First-principles data

Within PBEsol, trigonal In₂NP (P3m1) is found to have a volume of 20.1 Å³ per atom.
hexagonal Ni₁₂Y₂As₇ (P6̄) ((0001) in-plane biaxial strain of +2%, no out-of-plane cell relaxation) was studied in PBE, where its mean distance to the nearest neighbour equals 2.442 Å, its shortest distance from Ni to its first shell of neighbours equals 2.302 Å and its longest distance from Ni to its first shell of neighbours equals 3.054 Å.
Within PET-OMat-S (machine-learned potential), cubic BiIn₃ (Fm3̄m) (remark: without LO-TO splitting) is found to have a top optical phonon of 75 cm⁻¹.
Mg2TiGeO6 (R3) (+1.2% biaxial strain in the (0001) plane) was studied in RPBE, where its energy relative to the unstrained cell equals 3.302 meV/atom and its mean in-plane stress, positive in tension equals 4.230 GPa.
Within SCAN, a 2D slab of MoS₂ (+1.5% in-plane uniaxial strain perpendicular to the shortest lattice vector, other dimensions fixed) is found to have an ionization potential of 6.12 eV.
Within PBEsol, tetragonal TiCdO₂Se (P4/mmm) is found to have an energy of formation of -1.68 eV per atom.
Within PBE+D3(BJ), trigonal Pt₂VSe₄Te₂ (P3̄m1) is found to have a density of states within about 0.2 eV of the Fermi level of 0.501 states/eV per atom, a spin polarisation near the Fermi level of 68.68 % and a largest spin moment on one atom of 1.651 μB.
rhombohedral Mg₂Pb₃S₃Se₂ (R3m) was studied in PET-OMat-S (machine-learned potential), where its shear modulus (Hill average) equals 27.41 GPa, its Young's modulus (Hill average) equals 70.23 GPa, its elastic constant C11 equals 79.43 GPa, its elastic constant C12 equals 37.06 GPa, its elastic constant C13 equals 38.92 GPa and its elastic constant C33 equals 94.57 GPa.
beta-Si3N4 (P63/m) (+0.5% biaxial strain in the (10-10) plane) was studied in PET-MAD-S 1.6 (machine-learned potential), where its volume equals 10.5 Å³ per atom. In the lab, unstrained Si3N4 (P63/m) shows a volume of 10.39 Å³/atom (150 K, diffraction).
Within PET-OMAD-S (machine-learned potential), hexagonal Cu₅Ca (P6/mmm) is found to have an energy of formation of -0.11 eV per atom.
TaSi2C2Sn (P3m1) was studied in PET-OMat-S (machine-learned potential), where its volume equals 14.4 Å³ per atom.
tetragonal Hf₃Ca₃Si₂C₂ (P4̄m2) was studied in PBEsol, where its energy of formation equals -0.22 eV per atom.
Within HSE06, monoclinic Ge₂Sb₂Te₅ (Cm) ([001] axis strained uniaxially by +1.2%) (remark: doubtful: the gap is so narrow that the bands may be crossed or inverted) is found to have a calculated band gap of 0.04 eV. In experiments on unstrained Ge2Sb2Te5 (amorphous), the optical gap is 0.7 eV (optical absorption).
Within SevenNet-l3i5 (machine-learned potential), cubic NbTi₃C₄ (P4̄3m) ([110] axis strained uniaxially by +2%) is found to have a volume of 13.6 Å³ per atom.
Within PET-OMat-S (machine-learned potential), trigonal Zn₂YbSb₂ (P3̄m1) (remark: doubtful: it relaxed to a cell whose proportions differ from the given one's by over 8%) is found to have a volume of 24.8 Å³ per atom.
Within PBEsol, monoclinic Ti₃HfO₈ (Cm) ((001) in-plane biaxial strain of +1.2%) is found to have a lattice constant a of 12.64 Å, a lattice constant b of 3.881 Å, a lattice constant c of 8.735 Å, a density of 4.934 g/cm³, a mean distance to the nearest neighbour of 1.863 Å and a shortest distance from O to its first shell of neighbours of 1.745 Å.
Within SevenNet-0+D3(BJ) (machine-learned potential), trigonal Zn₃MgO₄ (P3m1) ((101̄0) in-plane biaxial strain of -1.5%, no out-of-plane cell relaxation) is found to have an energy relative to the unstrained cell of 5.096 meV/atom and a mean in-plane stress, positive in tension of -4.633 GPa.
stannite CdCu₂GeSe₄ ((001) in-plane biaxial strain of -3.6%, no out-of-plane cell relaxation) was studied in PBEsol0, where its calculated smallest direct gap equals 1.420 eV. When unstrained CdCu2GeSe4 (I-42m) is measured, the band gap is 1.29 eV (300 K).
open-framework Si (Si24) (Cmcm) was studied in r²SCAN+rVV10, where its calculated smallest direct gap equals 0.737 eV. Experiment gives Si (Cmcm) a smallest direct gap of 1.39 eV (powder, optical absorption edge).
Within WC, Si5GeN8 (Cc) (remark: doubtful: it includes the strain energy of another functional's geometry) is found to have an energy of formation of -0.98 eV per atom.
rhombohedral CrHfCN (R3m) was studied in vdW-DF-cx, where its net moment equals 0.60 μB per atom.
Within PBEsol, cubic NiVSi (F4̄3m) ((111) in-plane biaxial strain of +4.5%, no out-of-plane cell relaxation) is found to have a calculated band gap of 0.00 eV.
Ba2CaWO6 (I4/m) (-1.5% biaxial strain in the (110) plane) was studied in PET-OMAD-S (machine-learned potential), where its energy relative to the unstrained cell equals 5.466 meV/atom and its mean in-plane stress, positive in tension equals -4.130 GPa.
Within PBEsol+D3, Al3PAsSb (P3m1) is found to have a hole mass (harmonic mean over directions) of 0.249 m_e, a shear modulus (Hill average) of 36.52 GPa, a Young's modulus (Hill average) of 93.15 GPa, an elastic constant C11 of 123.9 GPa and an elastic constant C12 of 43.49 GPa.